DFT results

B₃P₂As [P3m1] by GGA-PBEsol (remark: without LO-TO splitting) → highest zone-center phonon 793 cm-1
YSc₃InN₅ [Cm], (010) biaxial strain, ε = -0.5% by GGA-PBEsol → hole mass (harmonic mean over directions) 0.575 m_e, energy relative to the unstrained cell 0.891 meV/atom, mean in-plane stress, positive in tension -2.155 GPa
Rb₂AgPO₄ [P2₁/m] by vdW-DF (remark: doubtful) → hole mass (harmonic mean over directions) 2.274 m_e
ordered InAs₀.₅Sb₀.₅ [P3m1] by PET-OMat-S+D3(BJ) (machine-learned potential) → volume 31.8 Å³/atom
CdInAlO4 [Imma] by GGA-PBE → calculated band gap 1.42 eV
chalcopyrite AgGaSe2 [I-42d], -1.6% uniaxial strain along [100] by PET-OMat-S (machine-learned potential) → volume 25.7 Å³/atom [measured: unstrained AgGaSe2 (I-42d): volume 24.42 Å³/atom (diffraction)]
Y2PdInSi4 [P4/mmm] by LAK (remark: doubtful: it includes the strain energy of another functional's geometry) → formation energy -0.17 eV/atom
CuSbCl₂I₂ [P3m1], at 3 gigapascals by r2SCAN+D4 → density of states within about 0.2 eV of the Fermi level 0.555 states/eV per atom
Li2YInO4 [I-4m2] by SevenNet-l3i5 (machine-learned potential) (remark: without LO-TO splitting) → highest zone-center phonon 493 cm-1
Na₃Li₃CdBr₈ [C2/m], (100) biaxial strain, ε = +0.75% by GGA-PBEsol → longest distance from Li to its first shell of neighbours 2.872 Å, strain normal to the (100) plane -0.515 %
Mn₃Se₂ [P4mm] by GGA-PBE → magnetic moment 1.15 μB/atom
TiFePd [Imma] by PET-OMat-S (machine-learned potential) → bulk modulus 149 GPa